{"formula": "Mg7SSe6", "sg": "Imm2", "xc": "DFT-PBEsol", "heat of formation [eV per atom]": -1.24}
{"formula": "rutile WO2", "sg": "P42/mnm", "case": "at 2.5 GPa", "xc": "r2SCAN+rVV10", "cell volume per atom [Å^3/atom]": 10.9, "measured": "WO2 (P21/c) at ambient pressure: volume 11.09 Å³/atom (diffraction)"}